Computed values

compound  space group  system  expt.  method  remark  formation energy [eV per atom]
HgPb<sub>3</sub>S<sub>4</sub>  P4/mmm, No. 123  -  -  HSE06  doubtful: it includes the strain energy of another functional's geometry  -0.39
OSc<sub>2</sub>Zr  P6<sub>3</sub>/mmc, No. 194  -  -  OFR2  -  -1.53
Ru<sub>2</sub>Si<sub>3</sub>Zr  I4/mmm, No. 139  -  -  r2SCAN  -  -0.58
Al<sub>7</sub>LiSr<sub>2</sub>  P-4m2, No. 115  -  -  PBEsol  -  -0.21
CrRh<sub>12</sub>Zn<sub>3</sub>  P4/mmm, No. 123  -  -  PBEsol  -  -0.11
Cd<sub>2</sub>MgS<sub>2</sub>Se  Imm2, No. 44  -  -  PBEsol  -  -0.84
AsCd<sub>2</sub>Cl  R3m, No. 160  -  -  PBEsol  -  -0.34
Sr3Pb2O7  I4/mmm  -  -  HSE06  -  -1.87
AuFe<sub>4</sub>Ti<sub>5</sub>  P4/mmm, No. 123  -  -  PBEsol  -  -0.45
CdCoO<sub>2</sub>  P4/nmm, No. 129  -  -  HSE06  not the ground state; doubtful: it includes the strain energy of another functional's geometry  -0.99
Na<sub>2</sub>Nb<sub>2</sub>Se<sub>3</sub>Te  P3m1, No. 156  -  -  HSE06  -  -1.06
AlNaSe<sub>2</sub>  I-42d, No. 122  -  -  r2SCAN  doubtful: it includes the strain energy of another functional's geometry  -1.23
Se<sub>6</sub>SnZr<sub>2</sub>  P-31m, No. 162  -  -  r2SCAN+rVV10  -  -1.14
MgAg2SiTe4  I-42m, tetragonal  -  -  PET-OMAD-S (machine-learned potential)  -  -0.21
CuS<sub>2</sub>Y  C2/m, No. 12  -  -  SCAN  doubtful: it includes the strain energy of another functional's geometry  -1.62
MoPd<sub>2</sub>  I4/mmm, No. 139  -  -  SevenNet-0 (machine-learned potential)  -  -0.16
CHf<sub>4</sub>N<sub>4</sub>V  I4mm, No. 107  -  -  r2SCAN  -  -1.67
Cu<sub>2</sub>F<sub>7</sub>Zn<sub>2</sub>  C2/m, No. 12  -  -  HSE06  doubtful: it includes the strain energy of another functional's geometry  -1.97
Au<sub>4</sub>NiY  F-43m, No. 216  -  -  HSE06  -  -0.25
AuAlS2  I-42d  -  -  LDA  doubtful: it includes the strain energy of another functional's geometry  -0.69
Ba<sub>2</sub>BiCl  R-3m, No. 166  -  -  PBEsol  -  -1.55
Pb3Hg2S3Te2  I-4m2  -  -  MS2  doubtful: it includes the strain energy of another functional's geometry  -0.14
PbSiAs2  I-42d  -  -  optB88-vdW  doubtful: it includes the strain energy of another functional's geometry  0.05
Pt<sub>3</sub>Sn  Fm-3m, No. 225  -  Pt3Sn (Pm-3m): formation enthalpy -200 kJ/mol (give or take 0.022, at 298 K, by direct calorimetry)  PBEsol  -  -0.24
AsC<sub>2</sub>Hf<sub>4</sub>In  P-6m2, No. 187  -  -  rMS-RPBEl  doubtful: it includes the strain energy of another functional's geometry  -0.89
LaSnZr<sub>2</sub>  Cmcm, No. 63  -  -  r2SCAN  -  -0.52
CsNa<sub>2</sub>SbSe<sub>4</sub>  I-42m, No. 121  -  -  HSE06  -  -0.90
CuNbPd<sub>6</sub>  Cmmm, No. 65  chemically ordered, Cmmm  -  PBEsol  -  -0.28
LaNi4Al2  I4/mmm  -  -  r2SCAN  -  -0.46
SnV  P2<sub>1</sub>3, No. 198  -  -  r2SCAN+SOC  -  0.12
C<sub>4</sub>H<sub>5</sub>N<sub>3</sub>O<sub>5</sub>  P-1, No. 2  -  -  r2SCAN+D3(BJ)  -  -0.52
Sr2MnNbO6  I4/m  -  -  PBEsol  -  -2.76